Formula & Symmetry & System & Theory & Volume [Å³ per atom] & measured \\
\hline
NaAuSrSe2 & P2/c & - & OFR2 & 26.6 & - \\
Cu$_{2}$Sb & P4/nmm & - & DFT-HSE06 & 16.5 & volume = 16.28 Å³/atom (diffraction) \\
Zn$_{2}$Ge & Fm-3m & - & DFT-PBEsol & 17.5 & - \\
TiMnRhGe & F-43m & -1.6% biaxial strain in the (001) plane & DFT (LDA) & 12.3 & - \\
Zr$_{3}$S$_{2}$Se$_{4}$ & P-3m1 & - & rVV10 & 25.0 & - \\
HgCd$_{2}$Mg$_{2}$SeTe$_{4}$ & Cm & (010) in-plane biaxial strain of -3% & DFT-r2SCAN & 32.3 & - \\
MgP$_{4}$ & P2$_{1}$/c & - & r2SCAN+D4 & 19.4 & volume = 19.46 Å³/atom (diffraction) \\
LaSF & R-3m & - & AM05 & 23.0 & LaSF (P4/nmm): volume = 18.96 Å³/atom (diffraction) \\
La2CdCuSi2 & P-6m2 & - & SCAN & 23.2 & - \\
CuBO$_{2}$ & C2/m & - & MACE-MPA-0 (machine-learned potential) & 11.5 & - \\
Sn$_{4}$ScZrY$_{2}$ & Cm & - & DFT-PBEsol & 24.6 & - \\
ordered Si$_{0.5}$Ge$_{0.25}$Sn$_{0.25}$ & Pmm2 & - & SOGGA11 & 23.8 & - \\
TiTaSi & Cmcm & - & MACE-MPA-0 (machine-learned potential) & 15.8 & - \\
Al$_{4}$GeHfO$_{10}$ & Amm2 & at p = 10 GPa & PET-MAD-S 1.6 (machine-learned potential) & 10.0 & - \\
wurtzite GaN & P63mc & +2.4% uniaxial strain along [1-100] & DFT-r2SCAN & 11.6 & unstrained GaN (P63mc): volume = 11.52 Å³/atom (diffraction) \\
Cu$_{2}$Pt & I4/mmm & - & optB88-vdW & 13.2 & - \\
ZnP$_{2}$ & P6$_{3}$/mmc & - & MACE-MPA-0 (machine-learned potential) & 16.4 & ZnP2 (P43212): volume = 19.82 Å³/atom (diffraction) \\
Ba$_{4}$P$_{2}$O & Cmce & - & MACE-MPA-0 (machine-learned potential) & 32.3 & - \\
ZnCo$_{2}$ZrHf & Imm2 & +0.75% strain applied along the [010] axis & DFT-PBEsol & 15.2 & - \\
PtSrSi$_{3}$ & I4mm & - & DFT-PBEsol & 18.2 & - \\
In2Al5P3As4 & R3m & - & PET-OMAD-S (machine-learned potential) & 23.2 & - \\
Ni$_{2}$ZrSc & Cmmm & - & DFT-HSE06 & 16.0 & - \\
Zn$_{7}$Se$_{2}$S$_{4}$Te & Cm & - & DFT-PBEsol & 21.2 & - \\
Cd5S4Se & R3m & at 4 GPa & DFT (LDA) & 23.6 & - \\
Al$_{5}$CoZr & P4/mmm & - & MACE-MPA-0 (machine-learned potential) & 16.0 & - \\
ordered Sn$_{0.5}$Ge$_{1.5}$C & P3m1 & (0001) in-plane biaxial strain of -1.6% & OFR2 & 16.5 & - \\
Ga$_{4}$InCuTe$_{8}$ & P-42m & - & DFT-PBEsol & 30.0 & - \\
ZnNiSi & P4$_{2}$/mmc & - & DFT-r2SCAN & 13.8 & - \\
HgAlPSe & R3m & - & DFT-PBEsol & 23.9 & - \\
Hg$_{2}$Cd$_{2}$S$_{3}$Se & Amm2 & - & DFT (LDA) & 25.4 & - \\
BaSiTeO$_{6}$ & P-6c2 & - & SevenNet-l3i5 (machine-learned potential) & 14.4 & - \\
Bi$_{3}$Ca$_{4}$Au$_{4}$Sb & P-43m & - & DFT-HSE06 & 27.1 & - \\